[r2SCAN] rutile TiO2 in P42/mnm: computed E_gap = 2.21 eV; vs experiment: band gap 3.03 eV (rutile)
[r2SCAN] Lu3HgN in Pm-3m: computed E_gap = 0.00 eV